{"formula": "MgCdSe2", "sg": "P3m1", "case": "+1.5% biaxial strain in the (11-20) plane", "xc": "DFT-PBE", "a-axis length [angstrom]": 4.348, "lattice constant c [angstrom]": 7.106, "mass per unit volume [g/cm^3]": 4.269, "mean NN distance [angstrom]": 2.633, "minimum first-shell distance around Cd [angstrom]": 2.673, "longest Cd bond length in the first coordination shell [angstrom]": 2.695}
{"formula": "SnGeSi2O8", "sg": "Cmm2", "xc": "RPBE", "computed minimum direct band gap [eV]": 1.954}
{"formula": "FeNaAs", "sg": "P4/nmm, tetragonal", "case": "under uniaxial strain of -1% in the [001] direction", "xc": "DFT-PBE", "remark": "doubtful", "average lateral strain [%]": 0.204}
{"formula": "NiCo6Rh", "sg": "Pm, monoclinic", "xc": "PET-OMat-S (machine-learned potential)", "frequency of the lowest Γ-point optical mode (negative values denote imaginary frequencies) [1/cm]": 88.11}
{"formula": "YFe3", "sg": "R-3m", "case": "+2% biaxial strain in the (0001) plane", "xc": "DFT-r2SCAN", "net magnetic moment μ [μ_B/atom]": 1.57, "measured": "unstrained YFe3 (R-3m): saturation moment per atom = 1.25 μB"}
{"formula": "ZnGeN2", "sg": "R3m", "case": "on the lattice of ZnSiN2", "xc": "SevenNet-l3i5 (machine-learned potential)", "frequency of the lowest Γ-point optical mode (negative values denote imaginary frequencies) [1/cm]": 104.9}
{"formula": "CdI2-type SnSe2", "case": "under uniaxial strain of +3% in the [1-100] direction", "xc": "PBE+D3", "cell volume per atom [Å^3/atom]": 26.8, "measured": "unstrained SnSe2 (P-3m1): volume = 25.73 Å³/atom (diffraction)"}
{"formula": "hexagonal diamond Si", "sg": "P6_3/mmc, hexagonal", "case": "+0.5% (10-10) biaxial strain", "xc": "DFT-PBEsol", "E_strain [meV atom⁻¹]": 0.651, "avg. in-plane stress (+ = tension) [GPa]": 1.049}
{"formula": "Pt2Si", "sg": "P-62m", "case": "-1.5% biaxial strain in the (0001) plane", "xc": "r2SCAN+SOC", "electronic density of states near the Fermi level (within about 0.2 eV) [states/eV per atom]": 0.207, "E_strain [meV atom⁻¹]": 5.240, "avg. in-plane stress (+ = tension) [GPa]": -3.890}
{"formula": "Ni2GeSi", "sg": "Pmc2_1, orthorhombic", "xc": "SevenNet-l3i5 (machine-learned potential)", "cell volume per atom [Å^3/atom]": 12.8}
{"formula": "TaS2", "sg": "R-3m, rhombohedral", "xc": "vdW-DF2", "electronic density of states near the Fermi level (within about 0.2 eV) [states/eV per atom]": 0.642, "avg. Fermi velocity vF [10⁵ m/s]": 4.310}
{"formula": "AgY2Zn8In", "sg": "Pmmm", "xc": "DFT-r2SCAN", "electronic density of states near the Fermi level (within about 0.4 eV) [states/eV per atom]": 0.419}